DFT results

LDA (VWN) gives K2MgCdAs2 in P-4m2 a calculated band gap E_g of 0.4 eV.
RS-DDH predicts that chalcostibite CuSbS2 (-2.4% uniaxial strain along [010], other dimensions held) has a calculated band gap E_g of 1.5 eV. Experimentally, unstrained CuSbS2 (Pnma) has a band gap of 1.5 eV.
r2SCAN+D3(BJ) predicts that CuAlSe2 in Pm (at 0.5 GPa) has a calculated band gap E_g of 1.6 eV. As measured, CuAlSe2 (I-42d) at ambient pressure has a band gap of 2.67 eV (295 K).
HSE06 predicts that In3Ga2Al2Sb7 in I-4m2 has a calculated band gap E_g of 0.8 eV.